Calculated properties

C15 HfZn2, +1.6% biaxial (001) strain at constant perpendicular cell length
functional: DFT (PBEsol)
phonon contribution to the basal-plane electrical resistivity at 300 K: 71.27 micro-ohm cm
ρph(300 K) along c: 79.08 micro-ohm cm
dimensionless electron–phonon coupling λel-ph: 0.806
conduction-electron mean free path at 300 K: 1.764 nm

Ta2RhAl5 (space group P4/mmm), on the lattice of W2RhAl5
functional: DFT (PBEsol)
phonon contribution to the basal-plane electrical resistivity at 300 K: 44.80 micro-ohm cm
ρph(300 K) along c: 38.83 micro-ohm cm
dimensionless electron–phonon coupling λel-ph: 0.510
conduction-electron mean free path at 300 K: 4.714 nm

4H-elemental silver (space group P63/mmc), pressure: 7.5 GPa
functional: DFT (PBEsol)
phonon contribution to the basal-plane electrical resistivity at 300 K: 1.592 micro-ohm cm
ρph(300 K) along c: 1.469 micro-ohm cm
dimensionless electron–phonon coupling λel-ph: 0.115
conduction-electron mean free path at 300 K: 55.58 nm
expt.: Ag (Fm-3m) at ambient pressure: resistivity 1.59 μΩ cm (bulk), electron–phonon coupling constant 0.13 (recommended thermodynamic lambda); Ag (cubic, Fm-3m) at ambient pressure: resistivity 1.59 μΩ cm (293 K)

rutile iridium dioxide
functional: DFT (PBEsol)
phonon contribution to the basal-plane electrical resistivity at 300 K: 6.948 micro-ohm cm
ρph(300 K) along c: 11.32 micro-ohm cm
dimensionless electron–phonon coupling λel-ph: 0.156
conduction-electron mean free path at 300 K: 16.30 nm
expt.: resistivity 28 μΩ cm (rutile, single crystal, in the basal plane, 300 K, resistivity), resistivity 49 μΩ cm (rutile, single crystal, along c, 300 K, resistivity)

alpha-aluminium, under uniaxial strain of +2% in the [001] direction
functional: DFT (PBEsol)
phonon contribution to the basal-plane electrical resistivity at 300 K: 2.451 micro-ohm cm
ρph(300 K) along c: 2.389 micro-ohm cm
dimensionless electron–phonon coupling λel-ph: 0.427
conduction-electron mean free path at 300 K: 22.16 nm
expt.: unstrained Al (Fm-3m): resistivity 2.67 μΩ cm (bulk), electron–phonon coupling constant 0.38 (by McMillan's formula, inverted McMillan formula from Tc and the Debye temperature); unstrained Al (fcc, Fm-3m): resistivity 2.7 μΩ cm (bulk)

CSiTaW (space group P3m1), at the lattice parameters of WMoCSi
functional: DFT (PBEsol)
remark: doubtful
phonon contribution to the basal-plane electrical resistivity at 300 K: 82.50 micro-ohm cm
ρph(300 K) along c: 72.72 micro-ohm cm
dimensionless electron–phonon coupling λel-ph: 0.988
conduction-electron mean free path at 300 K: 1.755 nm

AlB2-type titanium diboride (space group P6/mmm)
functional: DFT (PBEsol)
remark: doubtful
phonon contribution to the basal-plane electrical resistivity at 300 K: 5.998 micro-ohm cm
ρph(300 K) along c: 7.564 micro-ohm cm
expt.: resistivity 6.4 μΩ cm (single crystal, 298 K), resistivity 6.5 μΩ cm (single crystal, along c, 293 K)

AgPdSn2 (space group P-3m1), on the lattice of AgCuSn2
functional: DFT (PBEsol)
phonon contribution to the basal-plane electrical resistivity at 300 K: 10.61 micro-ohm cm
ρph(300 K) along c: 19.46 micro-ohm cm
dimensionless electron–phonon coupling λel-ph: 0.491
conduction-electron mean free path at 300 K: 8.745 nm

Ga2Li3 (space group R-3m)
functional: DFT (PBEsol)
phonon contribution to the basal-plane electrical resistivity at 300 K: 10.52 micro-ohm cm
ρph(300 K) along c: 14.66 micro-ohm cm
dimensionless electron–phonon coupling λel-ph: 0.343
conduction-electron mean free path at 300 K: 13.36 nm

In3Pt2 (space group P-3m1)
functional: DFT (PBEsol)
phonon contribution to the basal-plane electrical resistivity at 300 K: 8.382 micro-ohm cm
ρph(300 K) along c: 15.14 micro-ohm cm
dimensionless electron–phonon coupling λel-ph: 0.222
conduction-electron mean free path at 300 K: 19.03 nm

ZrTaC2 (space group P4/mmm), 1 + 1 superlattice
functional: r2SCAN meta-GGA
phonon contribution to the basal-plane electrical resistivity at 300 K: 22.82 micro-ohm cm
ρph(300 K) along c: 16.71 micro-ohm cm
dimensionless electron–phonon coupling λel-ph: 0.722
conduction-electron mean free path at 300 K: 5.441 nm

Pt2Ga3 (space group P-3m1)
functional: DFT (PBEsol)
phonon contribution to the basal-plane electrical resistivity at 300 K: 12.99 micro-ohm cm
ρph(300 K) along c: 26.54 micro-ohm cm
dimensionless electron–phonon coupling λel-ph: 0.361
conduction-electron mean free path at 300 K: 11.61 nm

AgTi2 (space group I4/mmm)
functional: DFT (PBEsol)
phonon contribution to the basal-plane electrical resistivity at 300 K: 28.92 micro-ohm cm
ρph(300 K) along c: 19.35 micro-ohm cm
dimensionless electron–phonon coupling λel-ph: 0.354
conduction-electron mean free path at 300 K: 6.387 nm

TaP (space group P63/mmc), on the lattice of VP
functional: r2SCAN meta-GGA
phonon contribution to the basal-plane electrical resistivity at 300 K: 16.57 micro-ohm cm
ρph(300 K) along c: 12.76 micro-ohm cm
conduction-electron mean free path at 300 K: 10.96 nm
expt.: unstrained TaP (I41md): resistivity 77.98 μΩ cm (single crystal, in the basal plane, 300 K, dc transport in a PPMS)

beta-elemental tin
functional: r2SCAN meta-GGA
phonon contribution to the basal-plane electrical resistivity at 300 K: 9.396 micro-ohm cm
ρph(300 K) along c: 16.14 micro-ohm cm
dimensionless electron–phonon coupling λel-ph: 0.794
conduction-electron mean free path at 300 K: 8.662 nm
expt.: resistivity 9.9 μΩ cm (tetragonal, single crystal, in the basal plane, 293 K), resistivity 13.3 μΩ cm (tetragonal, along c, 298 K), electron–phonon coupling constant 0.6 (by McMillan's formula)

AgAu3 (space group P-3m1)
functional: DFT (PBEsol)
phonon contribution to the basal-plane electrical resistivity at 300 K: 2.489 micro-ohm cm
ρph(300 K) along c: 3.601 micro-ohm cm
dimensionless electron–phonon coupling λel-ph: 0.175
conduction-electron mean free path at 300 K: 33.37 nm